Computed values

compound	space group	system	observed	method	remark	result
InGa2N3	I-4m2	+1% biaxial strain in the (001) plane	-	PBEsol	-	cell parameter a 3.315 angstrom; c-axis lattice parameter 13.91 angstrom; crystal density 6.436 g cm⁻³; average nearest-neighbour interatomic distance 1.996 angstrom; shortest N nearest-neighbour distance 1.967 angstrom; longest N bond length in the first coordination shell 2.137 angstrom
Ga4AlSbAs4	I-4m2	-	-	r2SCAN+D3(BJ)	-	computed band gap 0.89 eV
DyTlSeTe	R3m	-	-	PBE	doubtful	density of states within about 0.2 eV of the Fermi energy 1.664 states/eV per atom; spin polarization near the Fermi level -88.68 %
BNbC2	R3m	-	-	PBE	-	formation energy 0.52 eV per atom
manganese tetraboride (MnB4)	Pnnm	spins ferromagnetic	MnB4 (C2/m): volume 7.33 Å³/atom (diffraction)	PBE	-	V/N 7.3 A^3/atom
ZrSSe	-	freestanding sheet	-	PBE	-	reciprocal of the direction-averaged inverse hole effective mass 0.209 mₑ
potassium fluoride (KF)	Fm-3m	-2% uniaxial strain along [001]	unstrained KF (rock salt, Fm-3m): band gap 10.8 eV (mostly low-temperature values)	PBE+D3(BJ)	-	computed band gap 6.21 eV
SrCa2F6	I4/mmm	+2% biaxial strain in the (001) plane, other dimensions held	-	LDA	-	computed band gap 6.84 eV
FeNiCl4	C2/m	-0.8% uniaxial strain along [010]	-	rev-vdW-DF2	-	longest Cl bond length in the first coordination shell 2.441 angstrom; average strain perpendicular to the loading direction 0.212 %
hexagonal lanthanum oxysulfide	-	+4.5% shear strain between [11-20] and [1-100]	-	PBE	-	static dielectric constant ε_0 17.6
Mo2Pt2Cu	I4mm	on the lattice of Mo2Ag2Cu	-	RPBE	-	computed band gap 0.00 eV
Al2GaPAs2	Imm2	-	-	PBE+D3(BJ)	-	V/N 21.9 A^3/atom
Ta6NbC7	Immm	-2% biaxial strain in the (010) plane	-	r2SCAN	doubtful	strain energy 25.66 meV per atom
platinum ditelluride (PtTe2)	-	freestanding sheet, +2.25% uniaxial strain along a shortest lattice vector, other dimensions held	-	PBE+SOC	doubtful	electron effective mass m* 0.21 mₑ
In2B3N5	Fmm2	at 0.5 GPa	-	SCAN	doubtful	electron effective mass m* 0.50 mₑ
In4As3Sb	Amm2	-	-	PET-OMat-S (machine-learned potential)	-	formation energy -0.19 eV per atom
titanium orthosilicate (TiSiO4)	P-3m1	-	-	MACE-MPA-0 (machine-learned potential)	without LO-TO splitting	highest-frequency Γ mode without LO–TO splitting 1086 1/cm
AuInSn2	P-3m1	-	-	PBE	-	V/N 27.6 A^3/atom
CoNiSi2	Pmm2	+4.5% shear strain between [001] and [010]	-	PBE	-	density of states within about 0.2 eV of the Fermi energy 0.376 states/eV per atom; ⟨v_F⟩ 3.882 10⁵ m/s; spin polarization near the Fermi level -30.54 %; largest atomic spin magnetic moment 0.349 μB; strain energy 9.837 meV per atom; τ 6.050 GPa
WRuAgAl	F-43m	-	-	PBE	-	formation energy 0.19 eV per atom
CdHgSe2	P3m1	-	-	PBEsol	without LO-TO splitting	highest-frequency Γ mode without LO–TO splitting 181 1/cm
InGaPAs	R3m	-	-	PBE+D3(BJ)	-	C33 133.2 GPa; C44 31.39 GPa
KLi3Fe4F12	Pm	-	-	r2SCAN	-	largest atomic spin magnetic moment 3.710 μB
Ruddlesden–Popper Sr3V2O7	-	-	-	r2SCAN	-	largest atomic spin magnetic moment 0.910 μB
YInAl2O6	P-3m1	-	-	MACE-MPA-0 (machine-learned potential)	-	V/N 11.7 A^3/atom
zinc silicon nitride (ZnSiN2)	R3m	-	-	PBE	-	reciprocal of the direction-averaged inverse hole effective mass 0.527 mₑ; Hill shear modulus 89.93 GPa; E_Hill 228.9 GPa; C11 313.3 GPa; C12 109.9 GPa
nickel dichloride (NiCl2)	-	freestanding sheet, +1.2% biaxial strain in its plane	-	PET-OMat-S (machine-learned potential)	-	strain energy 2.053 meV per atom; avg. in-plane σ_2D (tension > 0) 0.763 N/m
Hf4Al2CN	P-3m1	-	-	PBEsol	-	density of states within about 0.2 eV of the Fermi energy 0.332 states/eV per atom
NiAg2Cu4	I4mm	-1.5% biaxial strain in the (001) plane	-	PBEsol	-	V/N 12.7 A^3/atom
GeSi3	R3m	+1.2% biaxial strain in the (0001) plane	Si0.75Ge0.25 (diamond-type random alloy, Fd-3m): highest zone-centre phonon 502 cm⁻¹ (film, 300 K, Raman scattering)	Tersoff (force field)	without LO-TO splitting	highest-frequency Γ mode without LO–TO splitting 505 1/cm
PtNi3AuZn3	P-4m2	-0.8% biaxial strain in the (100) plane	-	PET-OMat-S (machine-learned potential)	-	strain energy 0.882 meV per atom; avg. in-plane stress (+ = tension) -1.307 GPa
SiC	Amm2	+3% biaxial strain in the (001) plane	unstrained SiC (R3m): volume 10.33 Å³/atom (diffraction)	PET-OMAD-S (machine-learned potential)	-	V/N 11.3 A^3/atom